We ran HSE12s on GeSi8C (space group R3m) and found that its mean atomic volume is 18.3 Å³/atom.
We ran r2SCAN meta-GGA on MgPb5SSe5 (space group P2/m) (+4.5% biaxial strain in the (001) plane, other dimensions held) and found that its softest optical mode frequency at q = 0 (negative if unstable) is -69.81 cm-1.
We ran DFT (PBEsol) on orthorhombic TiS2 (space group Pca21, orthorhombic) (fixed HfS2 cell) (remark: without LO-TO splitting) and found that its highest optical phonon frequency at Γ is 352 cm-1.
We ran N12 on cubic Rb2SiCl6 (space group Fm-3m, cubic) and found that its heat of formation is -1.51 eV per atom.
When tetragonal Hg4SSeTe2 (space group I-42m, tetragonal) (uniaxial strain ε = +2.4% along [110]) is calculated with HSE06 hybrid DFT, the theoretical band-gap energy is 0.00 eV.
We ran r2SCAN meta-GGA on CsRb3K2As2 (space group P3m1) (at 3 GPa) and found that its softest optical mode frequency at q = 0 (negative if unstable) is 40.53 cm-1.
When tetragonal GaIn4P2As3 (space group I-4m2, tetragonal) is calculated with PET-MAD-S 1.6 (machine-learned potential), the incompressibility is 61 GPa.
We ran DFT (PBEsol) on rhombohedral In5N2P3 (space group R3m, rhombohedral) and found that its heat of formation is 0.04 eV per atom.
We ran PBEsol+D3(BJ) on monoclinic Be2Si2Bi3Sb (space group C2, monoclinic) and found that its mean atomic volume is 25.1 Å³/atom.
We ran DFT (PBEsol) on tetragonal Ru2CuAl (space group I4/mmm, tetragonal) (fixed Pt2CuAl cell) (remark: without LO-TO splitting) and found that its highest optical phonon frequency at Γ is 305 cm-1.
We ran DFT (PBEsol) on IrRh2Zn (space group I-4m2) and found that its mean atomic volume is 13.5 Å³/atom.
When triclinic Pd4AuIn (space group P-1, triclinic) is calculated with r2SCAN meta-GGA, the average DOS within approximately ±0.4 eV of the Fermi level is 0.519 states/eV per atom.
When Mo (+3% axial strain along [001] at fixed cross-section) is calculated with DFT-LDA, the average DOS within approximately ±0.2 eV of the Fermi level is 0.662 states/eV per atom, the mean magnitude of the group velocity on the Fermi surface is 7.512 10⁵ m/s, the direction-averaged Drude plasma frequency is 8.337 eV, the unscreened plasma energy in the basal plane is 8.372 eV, the Drude ħω_p (c-axis component) is 8.268 eV and the orientation-averaged ρλ product is 6.243 10⁻¹⁶ Ω m². As measured, Mo (Im-3m) has a product of resistivity and mean free path of 7.7 10⁻¹⁶ Ω m² (film, 295 K, by Fuchs' model, Fuchs-Sondheimer fit of resistivity against thickness). As measured, unstrained Mo (Im-3m) has a plasma energy of 7.46 eV (by Drude fit to optical constants), a plasma energy of 7.46 eV (Drude fit by eye to infrared optical constants) and a plasma energy of 5.78 eV (from infrared Drude fit, optical).
We ran r2SCAN meta-GGA on chalcopyrite MgSiN2 (space group I-42d, tetragonal) and found that its mean atomic volume is 10.5 Å³/atom.
We ran PET-OMat-S (machine-learned potential) on hexagonal Na2Zn2GeSn (space group P-6m2, hexagonal) (remark: without LO-TO splitting) and found that its highest optical phonon frequency at Γ is 202 cm-1.
We ran r2SCAN+D3(BJ) on trigonal VMo2S5Se (space group P3m1, trigonal) and found that its heat of formation is -1.02 eV per atom.